HfMoGa (I4mm)
functional: LDA
V/N: 16.4 A^3/atom

wurtzite InP (P63mc), +1.5% uniaxial strain along [1-100]
functional: r2SCAN
V/N: 25.9 A^3/atom
experiment: unstrained InP (F-43m): volume = 25.03 Å³/atom (diffraction)